Within r²SCAN+rVV10, tetragonal ordered Mg<sub>0.2</sub>Cd<sub>0.8</sub>Se (space group I-4) is found to have a mean atoms-in-molecules (AIM) basin volume for Mg of 6.8 Å³, a mean atoms-in-molecules (AIM) basin volume for Cd of 22.1 Å³ and a mean atoms-in-molecules (AIM) basin volume for Se of 36.7 Å³.

Within DFT-HSE06, monoclinic SmSnF<sub>7</sub> (space group P2<sub>1</sub>/c) (remark: 4f levels left out) is found to have a calculated minimum direct band gap of 7.66 eV, a calculated band gap including spin-orbit coupling of 7.66 eV and a calculated minimum direct band gap with spin-orbit coupling of 7.66 eV.

Within DFT-r2SCAN, orthorhombic YMnRu (space group Imma) is found to have an absorptive part of the interband relative permittivity at 3 eV of 17 and an absorptive part of the interband relative permittivity at 5 eV of 7.1.

Within r²SCAN+U+rVV10, FeRe2O8 (space group C2/m) is found to have a m<sub>e</sub>* of 1.60 m0.

Within DFT-r2SCAN, Sr3ZnRu2O9 (space group P21/c) is found to have a m<sub>e</sub>* of 5.90 m0.

monoclinic MgAm<sub>2</sub>VO<sub>6</sub> (space group C2/m) was studied in r²SCAN+U, where its Am 6d orbital occupancy per atom equals 1.2, its DOS-weighted average of E − E<sub>VBM</sub> over occupied Am 6d states equals -4.64 eV, its Am 5f orbital occupancy per atom equals 6.2, its DOS-weighted average of E − E<sub>VBM</sub> over occupied Am 5f states equals -0.96 eV, its V 3d orbital occupancy per atom equals 2.9 and its DOS-weighted average of E − E<sub>VBM</sub> over occupied V 3d states equals -4.06 eV.

Within DFT-r2SCAN, Y3Sc (space group Pmm2) is found to have a mean atoms-in-molecules (AIM) basin volume for Y of 30.8 Å³ and a mean atoms-in-molecules (AIM) basin volume for Sc of 31.4 Å³.

Within DFT-r2SCAN, monoclinic NaNdP<sub>4</sub>O<sub>12</sub> (space group P2<sub>1</sub>/c) is found to have a Nd 5d orbital occupancy per atom of 1.1, a DOS-weighted average of E − E<sub>VBM</sub> over occupied Nd 5d states of -3.34 eV, a P 3p orbital occupancy per atom of 1.1, a DOS-weighted average of E − E<sub>VBM</sub> over occupied P 3p states of -5.46 eV, an O 2p orbital occupancy per atom of 5.0 and a DOS-weighted average of E − E<sub>VBM</sub> over occupied O 2p states of -2.59 eV.

Within r²SCAN+rVV10, triclinic C<sub>26</sub>H<sub>26</sub>Cd<sub>2</sub>N<sub>4</sub>O<sub>10</sub> (space group P-1) is found to have a Pugh's ratio B/G of 2.46, a longitudinal speed of sound of 3.65 km/s, a transverse sound velocity of 1.87 km/s, a v<sub>m</sub> of 2.10 km/s, a Debye characteristic temperature of 294 K and a theoretical minimum κ<sub>L</sub> of 0.91 W m⁻¹ K⁻¹.

Na2AgCuF8 (space group P-1) was studied in r²SCAN + spin-orbit coupling, where its r²SCAN bandgap including SOC equals 1.51 eV.

orthorhombic manganese disulphide (space group Pmn2<sub>1</sub>) was studied in r²SCAN+rVV10 shifted to the HSE06 gap, where its calculated excess of the optical onset over the energy gap equals 0.49 eV, its photon energy hν at the 10 per micron onset of direct absorption equals 1.58 eV, its α<sub>direct</sub> at λ = 589 nm equals 29 per μm and its photovoltaic efficiency limit of a 0.5 μm film from direct optical transitions equals 17.3 %.

orthorhombic HfTi<sub>2</sub>N<sub>2</sub> (space group Immm) was studied in DFT-HSE06, where its calculated energy gap equals 0.00 eV.

intermetallic PaPd6Cu (space group No. 123) was studied in DFT-r2SCAN, where its shortest Pd–Pd distance equals 2.76 Å, its nearest-neighbour Pd–Cu distance equals 2.79 Å and its nearest-neighbour Pa–Pd distance equals 2.82 Å.

Within DFT-r2SCAN, B2 NiAl (space group Pm-3m) is found to have an elastic constant C<sub>11</sub> of 234 GPa, an elastic constant C<sub>12</sub> of 149 GPa and an elastic constant C<sub>44</sub> of 135 GPa. When NiAl (Pm-3m) is measured, the C11 is 212 GPa (B2, single crystal, 298 K), the C12 is 137 GPa and the C44 is 112.1 GPa (B2).

Within DFT-r2SCAN, SrPt2ZnSi2 (space group P-3m1) is found to have an absorptive part of the interband relative permittivity at 3 eV of 9.3 and an absorptive part of the interband relative permittivity at 5 eV of 5.8.

monoclinic Yb(OH)<sub>2</sub>Cl (space group P2<sub>1</sub>/m) was studied in DFT-HSE06, where its calculated energy gap equals 4.02 eV.